{"compound": "Au₇Ge", "space_group": "Fm-3m, no. 225", "method": "rSCAN", "calculated VBM–CBM gap [eV]": 0.00}
{"compound": "nickel dioxide (NiO₂)", "space_group": "P6₃mc, no. 186", "method": "HISS", "calculated VBM–CBM gap [eV]": 3.07}
{"compound": "VTi5C6", "space_group": "C2/m", "system": "+0.75% biaxial strain in the (100) plane", "method": "TM", "calculated VBM–CBM gap [eV]": 0.00}
{"compound": "ordered Ge₀.₅Sn₀.₂₅Si₀.₂₅O₂", "space_group": "Pmmm, no. 47", "system": "-1% [001] uniaxial strain", "method": "GW (G0W0 from PBEsol)", "calculated VBM–CBM gap [eV]": 3.87}
{"compound": "Mg₂Pb₅Se₂Te₅", "space_group": "R3m, no. 160", "method": "B1WC", "calculated VBM–CBM gap [eV]": 0.90}
{"compound": "Hf₂CoPd₃Ge₃", "space_group": "Amm2, no. 38", "method": "HSE06 hybrid DFT", "calculated VBM–CBM gap [eV]": 0.00}
{"compound": "Ti₆RuPd", "space_group": "Pm-3, no. 200", "method": "HSE12s", "calculated VBM–CBM gap [eV]": 0.00}
{"compound": "Gd₂Au₂In", "space_group": "P4/mbm, no. 127", "method": "HSEsol", "calculated VBM–CBM gap [eV]": 0.00}
{"compound": "NaSrSb", "space_group": "P63/mmc", "system": "+1% uniaxial strain along [1-100], other dimensions held", "method": "TPSSh", "calculated VBM–CBM gap [eV]": 0.29}
{"compound": "Ni2Se3", "space_group": "P21/m", "system": "on the lattice of Ti2Se3", "method": "HSE06 hybrid DFT", "calculated VBM–CBM gap [eV]": 0.00}
{"compound": "Ba₂TiGeO₆", "space_group": "P4/mmm, no. 123", "method": "DFT-LDA", "calculated VBM–CBM gap [eV]": 2.09}
{"compound": "Hf₃VS₈", "space_group": "R-3m, no. 166", "method": "HSE06+D3(BJ)", "calculated VBM–CBM gap [eV]": 0.00}
{"compound": "BaLaSe₂F", "space_group": "P4/nmm, no. 129", "method": "HSE06 hybrid DFT", "calculated VBM–CBM gap [eV]": 1.00}
{"compound": "Ru₃Pt", "space_group": "Imm2, no. 44", "system": "lattice fixed to that of Ru₃Ni", "method": "HSE03", "calculated VBM–CBM gap [eV]": 0.00}
{"compound": "Pd2AgSb", "space_group": "P4/mmm", "method": "PBEsol+DMFT", "calculated VBM–CBM gap [eV]": 0.00}
{"compound": "CaCoIn₂", "space_group": "Cmcm, no. 63", "method": "vdW-DF", "calculated VBM–CBM gap [eV]": 0.00}
{"compound": "C20H20S2", "space_group": "P-1", "system": "at 2 GPa", "method": "HSE06+D3(BJ)", "calculated VBM–CBM gap [eV]": 3.29}
{"compound": "A15 Nb₃Si", "space_group": "Pm-3n, no. 223", "system": "(111) in-plane biaxial strain of -2.4%", "method": "r2SCAN meta-GGA", "calculated VBM–CBM gap [eV]": 0.00, "measured": "unstrained Nb3Si (A15, Pm-3n): band gap = 0 eV (a metal, no gap)"}
{"compound": "LuNi₃Si₂", "space_group": "P6/mmm, no. 191", "system": "(0001) in-plane biaxial strain of +1%", "method": "DFT (PBEsol)", "calculated VBM–CBM gap [eV]": 0.00}
{"compound": "zinc aluminate spinel", "method": "GW (G0W0 from r2SCAN)", "calculated VBM–CBM gap [eV]": 6.89}
{"compound": "Ti₂CoPt₂CuAl₂", "space_group": "P-4m2, no. 115", "method": "r2SCAN meta-GGA", "remark": "not the ground state", "calculated VBM–CBM gap [eV]": 0.00}
{"compound": "MnCo2Ge", "space_group": "Fm-3m", "system": "+2% biaxial strain in the (111) plane, other dimensions held", "method": "r2SCAN meta-GGA", "calculated VBM–CBM gap [eV]": 0.00, "measured": "unstrained MnCo2Ge (L21 Heusler, Fm-3m): band gap = 0 eV (metallic, no gap)"}
{"compound": "Y₂Zn₁₇", "space_group": "R-3m, no. 166", "method": "MS-B86bl", "calculated VBM–CBM gap [eV]": 0.00}
{"compound": "cyclododecasulfur (sulphur)", "system": "(010) in-plane biaxial strain of +2.4%", "method": "HSE06+D3(BJ)", "calculated VBM–CBM gap [eV]": 3.24, "measured": "unstrained S (Fddd): band gap = 2.5 eV"}
{"compound": "BaYPdNiO₅", "space_group": "P4mm, no. 99", "system": "under 5 GPa", "method": "DFT-LDA", "calculated VBM–CBM gap [eV]": 0.00}
{"compound": "SbNS2Cl6", "space_group": "Immm", "method": "GW (G0W0 from HSE06)", "calculated VBM–CBM gap [eV]": 4.67}
{"compound": "PbCu₂O₃", "space_group": "Cmmm, no. 65", "method": "r2SCAN meta-GGA", "calculated VBM–CBM gap [eV]": 0.00}
{"compound": "Ga₆As₃P₂Sb", "space_group": "Cm, no. 8", "method": "r2SCAN meta-GGA", "calculated VBM–CBM gap [eV]": 0.43}
{"compound": "γ-tellurium dioxide", "space_group": "P2₁2₁2₁, no. 19", "method": "DSH+SOC", "calculated VBM–CBM gap [eV]": 5.07, "measured": "TeO2 (amorphous): optical gap = 3.79 eV (bulk glass)"}
{"compound": "MgSn₃O₄", "space_group": "I4mm, no. 107", "system": "+3.6% [110]/[001] shear strain", "method": "HSE06 hybrid DFT", "calculated VBM–CBM gap [eV]": 1.47}
{"compound": "In₄Ga₂AlAs₇", "space_group": "C2, no. 5", "system": "(001) in-plane biaxial strain of -1.6%", "method": "HSE06 hybrid DFT", "calculated VBM–CBM gap [eV]": 1.00}
{"compound": "lithium tetraselenophosphate (Li₃PSe₄)", "space_group": "Pmn2₁, no. 31", "system": "(010) in-plane biaxial strain of -1.6%", "method": "HISS", "calculated VBM–CBM gap [eV]": 3.34}